Simulation summary

trigonal ScCu₂InO₄ in P-3m1, No. 164 by DD-RSH-CAM → calculated smallest direct gap 4.503 eV
chalcopyrite ZnGeAs₂ in I-42d, No. 122, under uniaxial strain of -2% in the [100] direction by evGW0@r²SCAN → calculated smallest direct gap 1.169 eV [experiment: unstrained ZnGeAs2 (I-42d): band gap 1.15 eV]
cubic CdGa₂O₄ in Fd-3m, No. 227, lattice parameters set to CdIn₂O₄ values by r²SCAN+D3(BJ) → calculated smallest direct gap 1.353 eV
t-LaNbO₄, +3% strain along [001], no Poisson relaxation by HISS+SOC → calculated smallest direct gap 6.668 eV [experiment: LaNbO4 (C2/c): optical gap 4.35 eV (from a fit that allows for excitons, at an unstated temperature, by diffuse reflectance, on a powder)]
K2ScCl5 in P4/mmm by N12-SX → calculated smallest direct gap 4.865 eV
monoclinic GaAl₃P₃Sb in Cm, No. 8, under uniaxial strain of -2% in the [010] direction by HSE06 → calculated smallest direct gap 0.878 eV, energy relative to the unstrained cell 3.541 meV/atom, uniaxial stress, positive in tension -2.545 GPa
rhombohedral ZnBi₂TiO₆ in R3, No. 146 by revPBE0 → calculated smallest direct gap 4.918 eV
davemaoite (CaSiO₃) in Pm-3m, No. 221, under uniaxial strain of +1% in the [001] direction by DSH → calculated smallest direct gap 8.269 eV